First-principles data

rhombohedral Fe$_7$Ge (R$\bar{3}$m, no. 166) | r²SCAN | bulk modulus: 172 GPa
trigonal Ti$_2$SnO$_6$ (P$\bar{3}$1m, no. 162) | r2SCAN+U | bulk modulus: 221 GPa
NaBa4B3N6 (Im-3m) | r²SCAN | volume: 17.7 Å³/atom [experiment: volume = 17.72 Å³/atom (diffraction)]
orthorhombic SrMgO$_2$ (Pnma, no. 62) | r²SCAN | shear modulus: 47 GPa | Young's modulus: 113 GPa